First-principles data

With PBE+D3, we obtain for C3SeBr (space group C2/c) a net moment of 0.00 μB/atom.
Calculations on Cs2K2AuBi (space group Cmcm) (element: Cs) with a learned potential, harmonic, on a structure that the potential relaxed and DFT didn't yield a lowest optical phonon at Γ (negative if imaginary) by a learned potential of 24 cm⁻¹, a highest phonon at Γ without the LO shift by a learned potential of 138 cm⁻¹, a lowest phonon among the waves that double the cell (negative if imaginary) by a learned potential of 5 cm⁻¹, a most imaginary phonon (negative, or 0 if there is none) by a learned potential of 0 cm⁻¹, a top of the phonon spectrum by a learned potential of 138 cm⁻¹ and a mean phonon frequency by a learned potential of 63 cm⁻¹.
Calculations on Ba2ThMn2As4 (barium thorium manganese arsenide) (space group R-3m, no. 166) with DFT-r2SCAN yield a largest atomic moment of 4.11 μB, a magnetisation of 0.00 T and a lead of parallel spins over the best other order of -250 meV per magnetic atom.
Calculations on CsZnSb2 (cesium zinc antimonide) (space group P21/c, no. 14) with DFT-r2SCAN yield an energy of formation of -0.35 eV/atom.
With DFT-HSE06, we obtain for CuNbCl6 (copper niobium chloride) (space group R3, no. 146) a calculated band gap of 1.84 eV.
Calculations on Hf2NS (space group P63/mmc) with DFT-r2SCAN yield a net moment of 0.00 μB/atom.
Calculations on LiTlHfTe3 (lithium thallium hafnium telluride) (space group Cmcm, no. 63) with DFT-r2SCAN yield an energy of formation of -0.86 eV/atom.
Calculations on Ag3BO3 (space group R32) with DFT-r2SCAN yield an energy of formation of -0.97 eV/atom.
Calculations on K5AuO2I2 (space group Pbam, no. 55) with r²SCAN+rVV10 yield a density of 4.15 g/cm³, an energy above competing phases of -36 meV/atom and a cohesive energy of 3.12 eV/atom.
With DFT-r2SCAN, we obtain for GaZr2GeTe2 (space group P-4m2) a phonon-limited resistivity at 300 K of 24.0 μΩ cm.
Calculations on ZnGa2O4 (zinc gallate) (space group Pbam, no. 55) with DFT-HSE06 yield a calculated least direct gap of 3.44 eV.
Calculations on LiPdH2 (lithium palladium hydride) (space group P4/mmm, no. 123) with DFT-r2SCAN yield a net moment of 0.00 μB/atom.
Calculations on LiCaPb intermetallic (space group P-6m2, no. 187) with DFT-r2SCAN yield a width of the hyperbolic range of photon energy of 0.00 eV, a chroma C* of 8, a lightness L* of 76, a redness a* of -7, a yellowness b* of -4 and a least plasma energy over polarisations of 2.59 eV.
With the Bethe-Salpeter equation (on r²SCAN's bands), we obtain for AlPS4 (aluminum thiophosphate) (space group I-4, no. 82) a binding energy of the lowest singlet exciton by the Bethe-Salpeter equation of 0.504 eV, a height of the first bright exciton above the lowest singlet of 297 meV, a total oscillator strength of the first bright exciton of 0.18 per nm³, a best-polarised oscillator strength of the first bright exciton of 0.5 per nm³ and a height of the lowest singlet exciton above the lowest triplet of 272.2 meV.
With DFT-r2SCAN, we obtain for Sr3Ca2SnS6 (strontium calcium tin sulfide) (space group Cmcm, no. 63) an energy of formation of -2.09 eV/atom.
With a calculation of effective masses (r²SCAN on HSE06's structure, without spin-orbit coupling), we obtain for PbLa2Se4 (lead lanthanum selenide) (space group I-42d, no. 122) a hole mass in the lightest direction of 1.17 mₑ, a hole mass in the heaviest direction of 5.88 mₑ, a holes' distance to the next band at their edge of 0.17 eV, an electrons' least distance to the next band, among the states near their edge of 0.39 eV, a holes' least distance to the next band, among the states near their edge of 0.00 eV and a distance from the electrons' edge to the other spin's of 0.00 eV.
With r²SCAN+rVV10, we obtain for ThPo (space group P-6m2, no. 187) a density of 10.97 g/cm³, a cohesive energy of 5.28 eV/atom and a states at Fermi level of 0.263 per eV per atom.
With DFT-r2SCAN, we obtain for SrCuSi3 (space group I4mm) an energy of formation of -0.28 eV/atom.
With DFT-r2SCAN, we obtain for Ti5Al2C3 MAX phase a volume of 13.2 Å³/atom.
Calculations on VMoS3 (vanadium molybdenum sulfide) (space group P21/m, no. 11) with DFT-r2SCAN yield a density of 4.78 g/cm³ and a cohesive energy of 4.84 eV/atom.
With DFT-r2SCAN, we obtain for SrOs2O6 (strontium osmium oxide) (space group C2/m, no. 12) a largest atomic moment of 0.82 μB, a magnetisation of 0.00 T and a lead of parallel spins over the best other order of -160 meV per magnetic atom.
Calculations on åkermanite (dicalcium magnesium disilicate) (temperature: 1600) with PET-MAD, by classical dynamics at 300 K yield a linear thermal expansion at 300 K in dynamics under a universal potential of 12.2 10⁻⁶/K.
With DFT-r2SCAN, we obtain for Ca3Pt (space group Cmcm) (wavelength: 633, thickness: 10) a chroma C* of 10, a share of sunlight that a flat surface absorbs of 38 %, a transmittance of daylight through a film 10 nm thick of 44 %, a width of the hyperbolic range of photon energy of 0.00 eV, a contrast of the reflectance between polarisations at 633 nm of 19 points and a mean absorption of a small sphere in water from 400 to 700 nm of 44.2 μm² per μm³.
With r²SCAN+rVV10, we obtain for Na8OF3 (space group R-3m) a share of sunlight that a flat surface absorbs of 42 %, a plasmonic quality −ε1/ε2 at 633 nm of 0.00 and a reflectance at 633 nm of 65 %.
Calculations on LiLa2SbO6 (space group R-3) with DFT-r2SCAN (remark: without LO-TO splitting) yield a top optical phonon of 684 cm-1.
With optB86b-vdW, we obtain for TlC2N3 (space group Cmcm, no. 63) a volume of 16.8 Å³/atom.
Calculations on K4NbSe4F (space group P-43m, no. 215) with DFT-r2SCAN yield a density of 2.95 g/cm³, an energy above competing phases of 47 meV/atom and a cohesive energy of 3.69 eV/atom.
Calculations on SrPb3GeSe5 (space group Cm, no. 8) with r²SCAN+rVV10 yield a hole mass in the heaviest direction of 2.38 mₑ, a holes' distance to the next band at their edge of 0.56 eV, an electrons' least distance to the next band, among the states near their edge of 0.67 eV, a holes' least distance to the next band, among the states near their edge of 0.34 eV and a greatest mass of either carrier in any direction of 2.38 mₑ.
As measured, CoTe2 (Pnnm) has a volume of 21.60 Å³/atom (diffraction). Calculations on CoTe2 (cobalt ditelluride) (space group Pa-3, no. 205) with DFT-r2SCAN yield a volume of 21.6 Å³/atom.
With a calculation of effective masses (r²SCAN on HSE06's structure, without spin-orbit coupling), we obtain for B8 barium oxide a hole mass in the lightest direction of 0.75 mₑ, a hole mass in the heaviest direction of 1.76 mₑ and a holes' distance to the next band at their edge of 0.93 eV.
With r²SCAN+rVV10, we obtain for BaAgTeF (space group P4/nmm, no. 129) a volume of 24.5 Å³/atom.
Calculations on SnBrF (space group P212121, no. 19) with r²SCAN+rVV10 yield a net moment of 0.00 μB/atom.